DFT results

* La2IrGa3 in Cm: r2SCAN mean atomic volume 23 Å^3/atom
* MgVRuRh in No. 216: r2SCAN mean atomic volume 14 Å^3/atom
* Y<sub>6</sub>Fe<sub>2</sub>Al in No. 71: r2SCAN mean atomic volume 26 Å^3/atom
* BaLa5Se8 in I-4: r2SCAN+rVV10 mean atomic volume 27 Å^3/atom
* NaGeOsO<sub>5</sub> in No. 15: r2SCAN mean atomic volume 12 Å^3/atom
* LaAl<sub>4</sub>Am<sub>3</sub>O<sub>12</sub> in No. 5: r2SCAN mean atomic volume 11 Å^3/atom
* KNa<sub>2</sub>P<sub>3</sub>O<sub>6</sub>N<sub>3</sub>H<sub>3</sub>·2H<sub>2</sub>O in No. 2: r2SCAN mean atomic volume 11 Å^3/atom
* Ba<sub>3</sub>Ag<sub>4</sub>In<sub>2</sub> in No. 12: r2SCAN mean atomic volume 31 Å^3/atom
* SrMgAgGe2 in I-4m2: r2SCAN mean atomic volume 22 Å^3/atom
* Fe3Al2Ge3 in P-1: r2SCAN mean atomic volume 13 Å^3/atom
* HgBHS in R3m: r2SCAN+rVV10 mean atomic volume 16 Å^3/atom
* Y<sub>3</sub>VPd<sub>12</sub> in No. 123: r2SCAN mean atomic volume 16 Å^3/atom
* C<sub>9</sub>H<sub>21</sub>P in No. 2: r2SCAN+rVV10 mean atomic volume 8 Å^3/atom
* KTcF<sub>6</sub> in No. 149: r2SCAN mean atomic volume 19 Å^3/atom
* Zr<sub>4</sub>GeAs in No. 124: r2SCAN mean atomic volume 20 Å^3/atom
* La<sub>2</sub>IrCuAs<sub>2</sub>O<sub>2</sub> in No. 115: r2SCAN mean atomic volume 18 Å^3/atom
* Ni<sub>4</sub>As<sub>3</sub>Se<sub>5</sub> in No. 146: r2SCAN mean atomic volume 17 Å^3/atom
* NiPt<sub>3</sub>Si<sub>4</sub> in No. 11: r2SCAN mean atomic volume 14 Å^3/atom
* CoIn2IO8 in Cmmm: r2SCAN mean atomic volume 12 Å^3/atom
* ordered RbHg<sub>0.5</sub>Cd<sub>0.5</sub>Br<sub>3</sub> in No. 12: r2SCAN+rVV10 mean atomic volume 32 Å^3/atom
* ScZrC in No. 14: r2SCAN mean atomic volume 17 Å^3/atom
* Na<sub>2</sub>HgF<sub>4</sub> in No. 141: r2SCAN mean atomic volume 13 Å^3/atom
* Au<sub>4</sub>Zn<sub>2</sub>AlSn in No. 166: r2SCAN mean atomic volume 18 Å^3/atom
* Ta<sub>4</sub>SiP in No. 124: r2SCAN mean atomic volume 16 Å^3/atom
* Ti<sub>3</sub>NbSn<sub>2</sub> in No. 164: r2SCAN mean atomic volume 18 Å^3/atom
* RbNa<sub>2</sub>GaI<sub>4</sub> in No. 10: r2SCAN+rVV10 mean atomic volume 37 Å^3/atom
* Ca<sub>2</sub>YSnN in No. 123: r2SCAN mean atomic volume 23 Å^3/atom
* ordered Hg<sub>0.8</sub>Cd<sub>0.2</sub>Se in No. 156: r2SCAN+rVV10 mean atomic volume 29 Å^3/atom
* VF4 in Pnnm: r2SCAN+U+rVV10 mean atomic volume 13 Å^3/atom; vs measured: VF4 (P21/c): volume = 12.83 Å³/atom (diffraction)
* Ti<sub>5</sub>H<sub>6</sub> in No. 71: r2SCAN mean atomic volume 9 Å^3/atom
* NpAm(PO4)2 in P-1: r2SCAN mean atomic volume 12 Å^3/atom
* Y<sub>2</sub>ReO<sub>5</sub> in No. 87: r2SCAN mean atomic volume 13 Å^3/atom